Calculated properties

We ran DFT-LDA on Ti2TaNbO8 in No. 30 (remark: doubtful: it includes the strain energy of another functional's geometry) and found that its heat of formation is -3.3 eV/atom.

When M-YTaO4 in C2/c is calculated with SevenNet-l3i5+D3(BJ) (machine-learned potential), the heat of formation is -3.3 eV/atom. As measured, YTaO4 (C2/c) has a formation enthalpy of -2067 kJ/mol (powder, 298 K, oxide melt solution calorimetry).

When LiPbTiH6 in No. 131 is calculated with GGA-PBE, the heat of formation is 0.2 eV/atom.

We ran PET-MAD-S 1.6 (machine-learned potential) on In2GaAsSb2 in No. 156 and found that its heat of formation is -0.3 eV/atom.

When CoNi3Si4 in No. 6 is calculated with DFT-LDA (remark: doubtful: it includes the strain energy of another functional's geometry), the heat of formation is -0.6 eV/atom.

We ran GGA-PBEsol on MgCd2CoO4 in No. 156 (remark: not the ground state) and found that its heat of formation is -1.3 eV/atom.

We ran PET-OMat-S (machine-learned potential) on AuCo3In4 in No. 156 and found that its heat of formation is 0.3 eV/atom.

We ran GGA-PBE on La3Rh6Co2B6 in No. 69 and found that its heat of formation is -0.6 eV/atom.

We ran r²SCAN on LiLaW2Se8 in No. 82 (remark: doubtful: it includes the strain energy of another functional's geometry) and found that its heat of formation is -0.7 eV/atom.

When TaNO in C2/m is calculated with GGA-PBE (remark: doubtful: it includes the strain energy of another functional's geometry), the heat of formation is -2.0 eV/atom.

We ran MACE-MPA-0+D3(BJ) (machine-learned potential) on CdMg4STe4 in Imm2 and found that its heat of formation is -0.8 eV/atom.

We ran GGA-PBE on ScIn2AlO6 in No. 146 and found that its heat of formation is -2.4 eV/atom.

We ran PET-MAD-S 1.6 (machine-learned potential) on Cd3SbAs in No. 67 and found that its heat of formation is 0.0 eV/atom.

When SnSiO4 in No. 5 is calculated with MACE-MPA-0 (machine-learned potential), the heat of formation is -2.2 eV/atom.

We ran SevenNet-0 (machine-learned potential) on a 2D form of TaNbTe2Se2 and found that its heat of formation is -0.7 eV/atom.

We ran BLYP on GaAlO3 in R-3 (remark: doubtful: it includes the strain energy of another functional's geometry) and found that its heat of formation is -2.4 eV/atom.

When GaAlS3 in No. 12 is calculated with GGA-PBEsol, the heat of formation is -0.9 eV/atom.

When tetragonal CaTiO3 in I4/mcm is calculated with GGA-PBEsol (remark: doubtful: it includes the strain energy of another functional's geometry), the heat of formation is -3.3 eV/atom. Experimentally, CaTiO3 (Pnma) has a formation enthalpy of -1658.5 kJ/mol (298 K).

When TiCu in P63/mmc is calculated with SevenNet-l3i5 (machine-learned potential), the heat of formation is 0.2 eV/atom. In the lab, TiCu (P4/nmm) shows a formation enthalpy of -0.115 eV/atom (powder, calorimetry).

We ran PET-MAD-S 1.6+D3(BJ) (machine-learned potential) on InBNP in No. 156 and found that its heat of formation is -0.3 eV/atom.

We ran GGA-PBEsol on Na3SbAs2Cl2 in Fmm2 and found that its heat of formation is -0.7 eV/atom.

When Ge3Sb4 in No. 227 is calculated with GGA-PBE, the heat of formation is 0.3 eV/atom.

When Ni2Si in Fm-3m is calculated with GGA-PBE, the heat of formation is -0.4 eV/atom. Experimentally, Ni2Si (Pnma) has a formation enthalpy of -140.7 kJ/mol (298 K).

We ran GGA-PBEsol on BaSr2Sn3O6 in No. 5 (remark: doubtful: it includes the strain energy of another functional's geometry) and found that its heat of formation is -1.9 eV/atom.